Calculations on Bi$_{2}$Si$_{3}$O$_{9}$ (P6$_{3}$/m, #176) with GGA-PBEsol yield a ΔE$_{f}$ of -2.32 eV atom⁻¹. Calculations on Ta$_{3}$Nb$_{2}$Mo (Cmmm, #65) with PET-OMAD-S (machine-learned potential) yield a bulk modulus B$_{0}$ of 174 GPa. With PET-OMat-S (machine-learned potential), we obtain for ZrIn$_{2}$Al (I4/mmm, #139) (remark: without LO-TO splitting) a highest optical phonon frequency at Γ of 258 cm-1. With TASK, we obtain for ScAg$_{8}$ (100) (I4/mmm, #139) (8.6-Å-thick slab) (remark: doubtful) a density of states within about 0.2 eV of the Fermi energy of 0.460 states/eV per atom. Calculations on Mn2Cr3FeO8 (R-3m) with MS0 yield a maximum spin magnetic moment on a single atom of 4.349 μB. With r²SCAN, we obtain for Ca$_{2}$Mg$_{3}$ZnIn (P$\bar{1}$, #2) an In–neighbour distance averaged over the 10 closest atoms of 3.155 Å. With r²SCAN, we obtain for Nb$_{2}$CoSi$_{2}$ (Immm, #71) a bulk modulus B$_{0}$ of 222 GPa. In experiments on Ga2GeO5 (Pnnm), the density is 4.98 g/cm³. Calculations on Ga2GeO5 (C2/c) with r²SCAN yield a density of 5.497 g/cm^3, an average distance from each atom to its closest neighbor of 1.817 Å, a cell length a of 10.53 Å, a unit-cell parameter b of 9.929 Å, a cell parameter along the c axis of 10.13 Å and a β (conventional cell) of 91.93 °. With LDA, we obtain for a two-dimensional structure of TaSnS$_{4}$ (C2/m, #12) (1-layer) a density of states within about 0.2 eV of the Fermi energy of 0.428 states/eV per atom. Experiment gives undoped SiO2 (amorphous) a band gap of 8.8 eV (photoconductivity threshold taken as the gap). Calculations on an Ir-on-Si substitution ($\mathrm{Ir_{Si}}$) in beta-cristobalite SiO$_{2}$ (I$\bar{4}$2d, #122) (6.25% Ir doping) with r²SCAN (remark: doubtful) yield a calculated largest spacing between adjacent energy levels near the Fermi level of 2.003 eV. With r2SCAN+rVV10, we obtain for TaWS$_{3}$Te (P1, #1) a density of states within about 0.4 eV of the Fermi energy of 0.419 states/eV per atom. Calculations on CsAg2Br2Cl (Ama2) with r²SCAN yield a directional harmonic mean hole mass ⟨1/m$_{h}$*⟩⁻¹ of 1.516 m_e and a formation energy referenced to the Cmcm phases of CsAg$_{2}$Br$_{3}$ and CsAg$_{2}$Cl$_{3}$ of 1.243 meV/atom. When undoped Ta2O5 (Amm2) is measured, the band gap is 4.0 eV (powder, diffuse reflectance). With HSE, we obtain for a Ru-on-Ta substitution ($\mathrm{Ru_{Ta}}$) in Ta$_{2}$O$_{5}$ (Cmmm, #65) (substitution level 1/8) a calculated largest spacing between adjacent energy levels near the Fermi level of 2.062 eV, a calculated occupied-unoccupied gap of 2.062 eV and a net spin magnetic moment per cell of 3 μB. Calculations on a two-dimensional structure of InGaSe$_{2}$ (Pmm2, #25) (number of layers: 2) with r2SCAN+D3(BJ) yield a cleavage energy E$_{cl}$ of 0.26 J m⁻². With rVV10, we obtain for a two-dimensional structure of Zr$_{2}$NbSe$_{6}$ (C2/m, #12) (number of layers: 2) a vacuum work function of 5.28 eV. In the lab, undoped Zn0.5Mg0.5Ga2O4 (alloy, spinel, Fd-3m) shows an optical gap of 4.75 eV (single crystal, optical absorption). Calculations on neutral Zn on the Mg site ($\mathrm{Zn_{Mg}}$) in MgZnGa$_{4}$O$_{8}$ (R3m, #160) (56-atom supercell) with HSE yield a calculated largest spacing between adjacent energy levels near the Fermi level of 3.707 eV and a calculated occupied-unoccupied gap of 3.707 eV. Calculations on BiInSe$_{3}$ (100) (Pnma, #62) (9.8-Å-thick slab) with WC yield an electron affinity χ of 5.20 eV. With GGA-PBEsol, we obtain for a vanadium-on-Cd substitution in Cd$_{2}$HgTe$_{3}$ (C2, #5) (25% V doping) (remark: doubtful: the moment doesn't fit the electron count, so bands are partly filled on this k-mesh) a net spin magnetic moment per cell of 2.592 μB and a maximum spin magnetic moment on a single atom of 2.410 μB. Calculations on In$_{3}$Bi$_{3}$Te$_{2}$Se$_{4}$ (P1, #1) with MACE-MPA-0 (machine-learned potential) yield a bulk modulus B$_{0}$ of 27 GPa. Calculations on La$_{2}$O (P4/mmm, #123) with GGA-PBEsol yield a density of states within about 0.4 eV of the Fermi energy of 0.889 states/eV per atom. With r²SCAN, we obtain for Ba$_{6}$Zn$_{2}$HgIn$_{3}$ (Immm, #71) a cell volume per atom of 37.0 A^3/atom. Calculations on Ni$_{5}$Si (C2/m, #12) with GGA-PBEsol yield a calculated energy band gap of 0.00 eV. Calculations on P substituting for Sb (site 1 of 7) in In7GaAsSb7 (Cm) (1 in 21) with PET-OMat-S (machine-learned potential) yield a substitution energy of -0.12 eV. With GGA-PBEsol, we obtain for the (010) surface of Ta4TiC5 (Immm) (8.8 Å film) a surface formation energy of 1.83 J m⁻². Calculations on Fr$_{2}$RbSb (0001) (P6$_{3}$/mmc, #194) (6.0-Å-thick slab) with PET-MAD-S 1.6 (machine-learned potential) yield a surface formation energy of 0.13 J m⁻². With PET-OMat-S (machine-learned potential), we obtain for NbSn2 (I4/mcm) a bulk modulus B$_{0}$ of 87 GPa. With r²SCAN, we obtain for a Si-on-N substitution ($\mathrm{Si_{N}}$) (site 3 of 4) in Sr$_{2}$NbN$_{3}$ (C2/c, #15) (substitution level 1/12) a net spin magnetic moment per cell of 1 μB and a maximum spin magnetic moment on a single atom of 0.300 μB. Calculations on Ti$_{4}$FePd$_{3}$ (P4/mmm, #123) with GGA-PBEsol yield a bulk modulus B$_{0}$ of 180 GPa. Calculations on Mn$_{5}$Si (10$\bar{1}$0) (P$\bar{6}$2m, #189) (14.7-Å-thick slab) with GGA-PBEsol (remark: doubtful) yield a vacuum work function of 4.15 eV. Calculations on HfTi$_{2}$CrC$_{4}$ (C2/m, #12) with SevenNet-l3i5 (machine-learned potential) yield a cell volume per atom of 10.4 A^3/atom. Calculations on VPd$_{12}$ (Im$\bar{3}$, #204) with MS-B86bl yield a density of states within about 0.4 eV of the Fermi energy of 1.214 states/eV per atom. With BLYP, we obtain for Ru$_{2}$CoNi$_{2}$Al$_{3}$ (11$\bar{2}$0) (R3m, #160) (8.2-Å-thick slab) a magnetization M of 0.32 μ_B/atom.